Calculated properties

crystal; symmetry; system; functional; remark; result; experiment
In5Ti3; Pmmm, #47; -; r²SCAN; -; heat of formation -0.19 eV per atom; -
Al3RhMg3Si2; P-62m, #189; -; PET-OMat-S (machine-learned potential); -; "elastic tensor component C44 44.00 GPa; isotropic Poisson ratio (VRH) 0.297; polycrystalline longitudinal elastic wave velocity vl 6.353 km s⁻¹; polycrystalline transverse sound velocity 3.416 km s⁻¹; Debye temperature ΘD from the average sound velocity 439.8 K"; -
wurtzite CdSe; P63mc; -1.5% uniaxial strain along [11-20]; TPSSh; -; calculated E_gap 1.36 eV; unstrained CdSe (P63mc): band gap 1.7 eV (300 K)
Ag2HfSe3; Imm2; -; LDA; doubtful; hole effective mass mh* harmonically averaged over directions 0.417 m_e; -
stannite ZnCu2SiTe4; I-42m, #121; uniaxially strained by -1.5% along [110]; GGA-PBEsol; -; volume 25.8 Å³/atom; -
InAuPtBa; R3m, #160; -; r²SCAN; -; "near-Fermi-level density of states (DOS, window half-width ≈ 0.2 eV) 0.464 states/eV per atom; mean carrier speed at the Fermi energy 6.631 10⁵ m/s; Drude plasma energy ħω_p averaged over directions 5.036 eV; in-plane Drude plasma frequency 5.887 eV; c-axis unscreened plasma energy 2.600 eV; (ρλ)_avg over directions 16.18 10⁻¹⁶ Ω m²"; -
Au2SiSe3; Cmc21, #36; -; GGA-PBEsol; without LO-TO splitting; highest phonon wavenumber at q = 0 (without LO–TO splitting) 429 cm^-1; -
SrCa2Zn2Ga2; R-3m; -; PET-OMat-S (machine-learned potential); -; lowest optical phonon frequency at Γ (imaginary shown as negative) 57.92 cm^-1; -
AuPd4; Immm, #71; -; PET-OMAD-S (machine-learned potential); -; lowest optical phonon frequency at Γ (imaginary shown as negative) 65.96 cm^-1; -
Al2GaInLa; Cmcm, #63; -; BEEF-vdW; -; near-Fermi-level density of states (DOS, window half-width ≈ 0.4 eV) 0.502 states/eV per atom; -
MgMn2P2; P-3m1; -; LDA; -; volume 14.3 Å³/atom; -
tetragonal diiron boride; -; at a pressure of 4 GPa; HSE06; -; "near-Fermi-level density of states (DOS, window half-width ≈ 0.2 eV) 0.246 states/eV per atom; spin polarization ratio near the Fermi energy 0.13 %; largest single-site spin moment (m_max) 2.811 μ_B"; Fe2B (tetragonal CuAl2-type, I4/mcm) at ambient pressure: ordered moment 1.9 μB (for Fe)
In3Na2Cl5; C2/m, #12; -; PET-MAD-S 1.6 (machine-learned potential); -; Debye temperature ΘD from the average sound velocity 181.5 K; -
Mg2CaSe3; Immm, #71; -; r²SCAN; -; ε(0) 19.9; -
GaAlIn2PAs3; Cm, #8; -; SevenNet-0+D3(BJ) (machine-learned potential); -; heat of formation -0.28 eV per atom; -
KNbSe3; R-3; -; GGA-PBEsol; -; volume 28.0 Å³/atom; -
FeV2NbTi2; C2/m, #12; -4.5% equibiaxial strain in (100); HSE12s; -; "near-Fermi-level density of states (DOS, window half-width ≈ 0.2 eV) 0.514 states/eV per atom; strain energy 62.14 meV/atom; average in-plane stress (tensile positive) -15.73 GPa"; -
D023 InPd3; -; -; optB88-vdW; doubtful: the average over energy may be far from the value at the Fermi level itself, and can even change the other way; near-Fermi-level density of states (DOS, window half-width ≈ 0.2 eV) 0.403 states/eV per atom; -
InIr2Ge; P4/mmm, #123; -; GGA-PBEsol; -; heat of formation -0.12 eV per atom; -
Al4AgSi; I41/amd, #141; -; r²SCAN; -; near-Fermi-level density of states (DOS, window half-width ≈ 0.4 eV) 0.290 states/eV per atom; -
BiAl2SbO8; Cmmm, #65; -; MACE-MPA-0 (machine-learned potential); -; bulk elastic modulus 188 GPa; -
Na2RbCs3As2; P3m1, #156; -; LDA; -; electron band mass 0.15 m_e; -
CsPbBr3; I4/mcm; -; HSE06; -; volume 41.3 Å³/atom; CsPbBr3 (Pnma): volume 39.66 Å³/atom (293 K, diffraction)
Al5PtIn; P4/mmm, #123; -; GGA-PBEsol; without LO-TO splitting; highest phonon wavenumber at q = 0 (without LO–TO splitting) 303 cm^-1; -
LaBa2S3; P-3m1, #164; at the lattice parameters of Ca2LaS3; HSE06; -; calculated E_gap 0.00 eV; -
Ga3K3SeS2Te3; P1, #1; -; r2SCAN+D3(BJ); without LO-TO splitting; highest phonon wavenumber at q = 0 (without LO–TO splitting) 309 cm^-1; -
ZnMg3S3Se; P3m1, #156; -; r²SCAN; -; lowest optical phonon frequency at Γ (imaginary shown as negative) 50.06 cm^-1; -
quaternary Heusler SnNiCoMn; -; -; PBEsol+SOC; -; magnetic moment 1.24 μ_B/atom; saturation moment per atom 1.2 μB (5 K, magnetisation isotherm to 50 kOe)
Nb2Mn3Ge; R-3m; -; HSE06; doubtful; lowest optical phonon frequency at Γ (imaginary shown as negative) 31.18 cm^-1; -
GaMn2AgSe4; I-42m, #121; at the lattice parameters of AgCd2GaSe4; r²SCAN; -; "average distance from each atom to its closest neighbor 2.527 Å; avg. NN distance at the Mn site (4 neighbors) 2.602 Å"; -
SnGe5; P3m1; at 6 GPa; GGA-PBEsol; -; calculated E_gap 0.00 eV; -
ZnCaBa2C4O12; Pm, #6; -; HSE06; doubtful: it includes the strain energy of another functional's geometry; heat of formation -2.14 eV per atom; -